At the SevenNet-0 (machine-learned potential) level, hexagonal NiS (at 15 GPa) (remark: doubtful: it relaxed to a cell whose proportions differ from the given one's by over 8%) shows a mean atomic volume of 11.9 A^3/atom. Measurements on NiS (P63/mmc) at ambient pressure find a volume of 13.71 Å³/atom (300 K, diffraction). At the PBEsol level, orthorhombic FeS2 (remark: without LO-TO splitting) shows a highest phonon wavenumber at q = 0 (without LO–TO splitting) of 481 cm^-1. As measured, it has a highest zone-centre phonon of 455 cm⁻¹ (Raman scattering). According to rev-vdW-DF2, tetragonal AlB2N2P (#119) has a mean atomic volume of 9.5 A^3/atom. According to LDA, CdO (Fm-3m) (+1.5% biaxial strain in the (111) plane) has a computed E_g of 0.00 eV. Experimentally, unstrained CdO (Fm-3m) has an optical gap of 2.1 eV (mostly optical gaps, may exceed electronic gap). According to WC, zinc blende BeS (#216) (at 9 GPa) has a direction-averaged hole mass m_h (harmonic mean) of 0.437 m₀. At the PBEsol level, tetragonal TaW intermetallic (#129) (2 + 2 superlattice) shows a ρλ figure of merit for c-axis transport of 7.778 10⁻¹⁶ Ω m². At the PET-OMAD-S (machine-learned potential) level, tetragonal ordered In0.5Al0.5Sb (#115) shows a compression modulus of 46 GPa. According to r2SCAN, HfTiN2 (P-6m2) (on the lattice of HfZrN2) (remark: doubtful) has an average electron speed at the Fermi level of 3.559 10⁵ m/s. At the PBEsol level, tetragonal Ge2Si (#141) (+1% biaxial strain in the (001) plane) shows an out-of-plane strain normal to (001) of -0.794 %. At the PET-OMAD-S (machine-learned potential) level, orthorhombic CsSn intermetallic (#63) shows a mean atomic volume of 46.3 A^3/atom. In the lab, CsSn (I41/acd) shows a volume of 45.51 Å³/atom (295 K, diffraction). At the HSE06@PBE level, rock salt BaSe (+0.5% biaxial strain in the (001) plane) shows a computed E_g of 2.71 eV. As measured, unstrained BaSe (NaCl type, Fm-3m) has a band gap of 3.42 eV (single crystal, 2 K, indirect, X conduction band to Gamma valence band). At the PET-OMAD-S (machine-learned potential) level, cubic ScAgSn intermetallic (#216) shows a mean atomic volume of 22.1 A^3/atom. As measured, ScAgSn (P-62m) has a volume of 20.94 Å³/atom (293 K, diffraction). According to PBE, ScAu2 (I4/mmm) has a mean atomic volume of 18.8 A^3/atom. At the PBE+rVV10L level, 4H-Ag (#194) (at 5 GPa) shows a mean density of states in a window of roughly ±0.2 eV centred on E_F of 0.273 states/eV per atom and an average electron speed at the Fermi level of 13.57 10⁵ m/s. According to PBE, tetragonal ordered Ge0.25Si0.75 (#115) (+3.6% biaxial strain in the (110) plane) has a mean atomic volume of 22.2 A^3/atom. At the PBEsol level, MoPt2 (Immm) (remark: without LO-TO splitting) shows a highest phonon wavenumber at q = 0 (without LO–TO splitting) of 186 cm^-1.